Q: What does HSE06 give for cubic Co1 Mn1 Sn1 Ti1 [F-43m]?
A: The a-axis lattice constant is 6.000 Å, the ρ is 8.623 g/cm3, the mean NN distance is 2.598 Å and the mean Sn–neighbor distance (8 nearest neighbors) is 2.598 Å.

Q: What does PET-OMat-S (machine-learned potential) give for RuCo3NiAg3 [P1]?
A: The mean atomic volume is 14 Å³ per atom.

Q: What does PBEsol give for a neutral Na monovacancy (V_Na) in tetragonal F5 K1 Na1 Nb1 O1 [P4/nmm] (36-atom host supercell, chemical potentials taken from the elemental phases)?
A: The defect formation enthalpy ΔH_f is 6.4 eV.

Q: What does OFR2 give for a neutral Ga self-interstitial (Ga_i) in cubic Ga12 Mg1 [Im-3] (26-atom simulation cell, Mg-rich chemical potentials) (remark: doubtful: it includes the strain energy of another functional's geometry)?
A: The defect formation enthalpy ΔH_f is 0.5 eV.

Q: What does rMS-RPBEl give for cubic Ca1 O4 Rh3 [Pm-3n]?
A: The D(E) averaged from about 0.4 eV below to about 0.4 eV above E_F is 0.844 states/eV per atom.

Task: estimate the HSE06 result for the (100) surface of HfNiGe2 [P4/nmm] (9.5 Å film).
Answer: D(E) averaged from about 0.2 eV below to about 0.2 eV above E_F 0.407 states/eV per atom

Task: estimate the TASK result for Ce substituting for Re in ReSTe [I-4m2] (1 in 8).
Answer: theoretical maximum bandgap in the neighbourhood of the Fermi energy 0.263 eV and theoretical energy gap between occupied and unoccupied states 0.000 eV

Task: estimate the rev-vdW-DF2 result for a neutral S vacancy (next to 1 Pt and 2 Sn) in TiSn2PtS8 [P2/m] (24-atom cell, from the pure elements) (remark: doubtful: it includes the strain energy of another functional's geometry).
Answer: defect formation enthalpy ΔH_f 1.9 eV

Task: estimate the r2SCAN result for Ge on the Sn site (Ge_Sn) (site 3 of 3) in orthorhombic Ag3 Al1 Ca2 Sn4 [C222] (1/12 substitution).
Answer: D(E) averaged from about 0.4 eV below to about 0.4 eV above E_F 0.213 states/eV per atom

Task: estimate the HSE06 result for the (11-20) surface of RaO [P63/mmc] (3.9 Å film).
Answer: γ_surf 0.2 J/m2

Task: estimate the HSE06 result for Sn on the Mg site (Sn_Mg) (13-fold site) in hexagonal Ga1 Mg2 [P-62c] (2.78% Sn-doped).
Answer: D(E) averaged from about 0.4 eV below to about 0.4 eV above E_F 0.291 states/eV per atom

Q: What does r2SCAN give for Al substituting for Sb in YGa2Sb [P4/mmm] (1 in 8)?
A: The D(E) averaged from about 0.4 eV below to about 0.4 eV above E_F is 0.370 states/eV per atom.

Q: What does HSE06 give for an orthorhombic ordered Mg0.5Zn0.5S(100) slab [Pmn21] (11.7-Å-thick slab)?
A: The γ_surf is 0.5 J/m2.

Q: What does HSE06 give for a tetragonal Hf5 In3(110) slab [P4/mmm] (4.3-Å-thick slab) (remark: doubtful)?
A: The D(E) averaged from about 0.2 eV below to about 0.2 eV above E_F is 0.851 states/eV per atom.

Q: What does r2SCAN give for a neutral O monovacancy (v_O) (next to 3 Ti and 1 V) in monoclinic O5 Ti2 V1 [C2/c] (32-atom host supercell, chemical potentials taken from the elemental phases)?
A: The defect formation enthalpy ΔH_f is 5.8 eV.

Task: estimate the r²SCAN+SOC result for tetragonal Mg1 Pd12 Zr3 [P4/mmm].
Answer: D(E) averaged from about 0.4 eV below to about 0.4 eV above E_F 0.346 states/eV per atom

Q: What does PBEsol give for a neutral Zn monovacancy (V_Zn) in trigonal ordered Mg0.5Zn0.5O [P3m1] (supercell size: 36 atoms)?
A: The total magnetization of the cell is 2 μB and the largest single-site spin moment (m_max) is 0.231 μB.

Task: estimate the MACE-MPA-0 (machine-learned potential) result for Pt substituting for Ir (site 1 of 3) in La2Ir4RhGe3 [C222] (1 in 12).
Answer: ΔE_sub -0.2 eV

Q: What does r2SCAN give for Ba3MgY3Se8 [R-3m]?
A: The D(E) averaged from about 0.4 eV below to about 0.4 eV above E_F is 0.217 states/eV per atom.

Task: estimate the HSE06 result for Mn on the B site (Mn_B) in chalcopyrite CuBS2 (1/8 substitution).
Answer: theoretical maximum bandgap in the neighbourhood of the Fermi energy 2.291 eV, theoretical energy gap between occupied and unoccupied states 0.000 eV, total magnetization of the cell 4 μB and largest single-site spin moment (m_max) 4.120 μB
When undoped CuBS2 (I-42d) is measured, the band gap is 3.61 eV (powder, UV-Vis diffuse reflectance).

Task: estimate the r²SCAN+rVV10 result for Fe on the Ni site (Fe_Ni) in cubic Co1 Hf1 In1 Ni1 [F-43m] (1/8 substitution).
Answer: ΔE_sub 1.1 eV

Q: What does HSEsol give for a tetragonal Cu2 Pd3(001) slab [P4/mmm] (9.0-Å-thick slab)?
A: The theoretical E_gap is 0.0 eV.

Task: estimate the r2SCAN result for Ga on the Zn site (Ga_Zn) in tetragonal Ba1 Sr4 Zn1 [P4/mmm] (1/4 substitution).
Answer: D(E) averaged from about 0.4 eV below to about 0.4 eV above E_F 1.129 states/eV per atom

Task: estimate the r2SCAN result for Br on the Te site (Br_Te) (site 3 of 3) in monoclinic Mg1 Te3 Zn2 [Cc] (1/18 substitution).
Answer: a-axis lattice constant 7.629 Å, lattice constant b 13.27 Å, cell length c 7.653 Å, mean distance between the dopant and its 4 nearest neighbours 2.774 Å and per-atom volume change ΔV/V_0 0.565 %